Computed values

Cs2PoO3 (space group P21/c, #14) by DD-r2SCANH with spin-orbit coupling -> calculated electronic band gap 5.73 eV
BaLa2ZnS5 (space group I4/mcm) by HSE06 -> calculated electronic band gap 2.33 eV
AcInN2 (space group P63/mmc, #194) by HSE06 -> calculated electronic band gap 0.92 eV
KAlHF3 (space group Pmmm) by HSE06 -> calculated electronic band gap 7.98 eV
β-SnF2 (space group P212121) by HSE06 -> calculated electronic band gap 4.21 eV
SmO(OH) (space group P21, #4) by HSE06 (remark: 4f levels left out) -> calculated electronic band gap 5.48 eV
La2Hf3O9 (space group Pmc21, #26) by HSE06 -> calculated electronic band gap 5.85 eV
PbCrO4 (space group I41/amd) by HSE06 -> calculated electronic band gap 2.68 eV; vs experiment: PbCrO4 (monazite, monoclinic P21/n, P21/c): band gap 2.3 eV (optical absorption)